Sc4RhAu2Ag in R-3m, (11-20) surface, 4.7 Å film; HSE03; DOS near EF (about ±0.2 eV) 0.720 states/eV per atom
Ge9Si7 in Cm, No. 8, neutral Ge-site vacancy (site 3 of 9), 48-atom cell, Si-rich; DFT (LDA) (remark: doubtful: it includes the strain energy of another functional's geometry); defect formation energy 3.12 eV
Ga2PAs in Cm, No. 8, O dopant on a P site (site 1 of 2), under +2% of biaxial strain in the (010) plane ({110} on the underlying cubic axes), 12.5% O; DFT-r2SCAN (remark: doubtful: this method may have relaxed the cell to another structure than the given one); computed maximum gap around the Fermi energy 0.401 eV [expt.: undoped Ga2PAs (alloy, F-43m): band gap = 2.0 eV (300 K)]
Sr4Li3AgTe4F4 in I-42m, No. 121; DFT-HSE06; enthalpy of formation -2.38 eV per atom
WCr2 in P6_3/mmc, No. 194, (10-10) face, 8.2 Å film; HISS; work function φ 4.67 eV
BaAg2IrF8 in P2/m, No. 10, neutral Li in an interstitial position, 36-atom cell; r²SCAN+D3(BJ)-ATM; spin polarization near EF -58.73 %; net spin magnetic moment per cell 1.998 Bohr magnetons; maximum site-projected spin moment 0.489 Bohr magnetons
Sc2Se2Te in Immm, No. 71; DFT-HSE06; computed maximum gap around the Fermi energy 1.465 eV; computed ε(lowest unoccupied) − ε(highest occupied) 1.465 eV
K2CdGeO4 in I-4, (100) surface, 5.9 Å film; HISS; electron affinity χ 1.51 eV
InGa3P2As2 in P3m1; PBE0; computed maximum gap around the Fermi energy 2.057 eV; computed ε(lowest unoccupied) − ε(highest occupied) 2.057 eV
wurtzite-derived zinc silicon nitride, Pd dopant on a Si site, 1 in 8; r²SCAN+rVV10; net spin magnetic moment per cell 2 Bohr magnetons; maximum site-projected spin moment 0.640 Bohr magnetons
lanthanum diselenide in Immm, No. 71; DFT-HSE06 (remark: doubtful: it includes the strain energy of another functional's geometry); enthalpy of formation -1.94 eV per atom
MgCd5La8Ge2 in I4/mmm, No. 139; PET-OMAD-S (machine-learned potential); largest normal-mode wavenumber at the simulation cell's Brillouin-zone center 184.3 cm^-1; Mg3La4Ge–Cd3La4Ge mixing energy (P4/mmm endmembers as reference) -0.402 meV/atom
BaCu2InSeS3 in Cm, No. 8; N12; DOS near EF (about ±0.4 eV) 0.342 states/eV per atom; BaCu2InS4–BaCu2InSe4 mixing energy (I-42m endmembers as reference) 5.118 meV/atom
Nb4SbSe8 in F-43m, No. 216; DFT-PBEsol (remark: without LO-TO splitting); highest Γ-point phonon frequency 290 cm^-1
Mn3B2 in P4/mbm, No. 127, (101) face, 7.7 Å film; HISS; DOS near EF (about ±0.2 eV) 0.277 states/eV per atom; spin polarization near EF -4.48 %; maximum site-projected spin moment 3.856 Bohr magnetons
Pt2SSe3 in P21/m, sheet, 1 layer; HSE06+D3(BJ) (remark: doubtful: this k-mesh is coarse for a metal); ionization energy 6.25 eV